Calculated properties

| Formula | Space group | Case | Functional | Remark | Calculated band gap [eV] | experimental value |
|---|---|---|---|---|---|---|
| LaIr3 | No. 166 | 12 GPa | WC | - | 0.00 | LaIr3 (R-3m) at ambient pressure: band gap = 0 eV (a metal, no gap) |
| TaMo3Te8 | - | isolated sheet | DFT-r2SCAN | - | 0.00 | - |
| Ta4WC5 | No. 166 | (0001)-plane biaxial strain: -1.5% | DFT-PBE | - | 0.00 | - |
| CdZnW2O8 | P2 | +1.6% uniaxial strain along [001] | DFT-PBE | - | 2.92 | - |
| In4Te3 | No. 166 | - | r²SCAN+rVV10+SOC | - | 0.00 | In4Te3 (In4Se3 type, orthorhombic, Pnnm): band gap = 0.48 eV (direct) |
| HfPtSe4 | No. 12 | (100)-plane biaxial strain: -2% | HSEsol | - | 0.37 | - |
| LiBaScTeO6 | F-43m | - | HSE03 | - | 2.57 | - |
| Hf8O13 | R-3 | +1.6% biaxial strain in the (10-10) plane | PBE0@PBE | - | 2.05 | - |
| Cd2ZnS2Se | No. 156 | uniaxially strained by +3.6% along [11-20] | HSE06@PBE | - | 1.80 | - |
| Ca6SnGeO2 | No. 123 | (001)-plane biaxial strain: +1.2% | DFT-HSE06 | - | 0.30 | - |
| 4H-SiC | P63mc | started as P63mc | HSEsol | - | 3.10 | band gap = 3.26 eV (4H polytype) |
| ScGaO3 | No. 185 | - | HSE03 | - | 4.73 | - |
| 4H-ZnS | - | - | WC | - | 2.09 | band gap = 3.85 eV (4H) |
| vacancy-ordered double perovskite Cs2TeCl6 | No. 225 | uniaxially strained by -2.4% along [110] | DFT-r2SCAN | - | 2.94 | unstrained Cs2TeCl6 (Fm-3m): optical gap = 3.15 eV (powder, 300 K, UV-vis absorption) |
| W2MoSi6 | No. 21 | +6.75% shear deformation between [100] and [001] | mBJ | - | 0.00 | - |
| WO3 | Pm-3m | +2% biaxial strain in the (001) plane, other dimensions held | GW (G₀W₀@PBE) | - | 0.69 | unstrained WO3 (phase not stated): band gap = 2.8 eV (indirect, approximate) |
| WMoSe4 | - | sheet | WC | doubtful: the gap is so narrow that the bands may be crossed or inverted | 0.03 | - |
| ScInAlN3 | No. 156 | (0001)-plane biaxial strain: +1% | WC | - | 1.67 | - |
| SrPbTi2O6 | P4/mmm | -1% uniaxial strain along [001] | WC | - | 1.81 | Pb0.5Sr0.5TiO3 (alloy): optical gap = 3.55 eV (film) |
| HfZr3O8 | No. 121 | (001)-plane biaxial strain: -3.6% | PBE0 | - | 6.89 | - |
| NbWMo2S8 | No. 25 | - | WC | - | 0.00 | - |
| LaYAl2O6 | R32 | -0.5% biaxial strain in the (0001) plane | HSE06@PBE | - | 6.64 | - |
| θ-Al2O3 | No. 12 | +4.5% [010] uniaxial strain, lateral dimensions fixed | PBE0@PBE | - | 6.59 | unstrained Al2O3 (θ, C2/m): band gap = 7.4 eV |
| AuAgSn2 | No. 156 | - | LAK | - | 0.00 | - |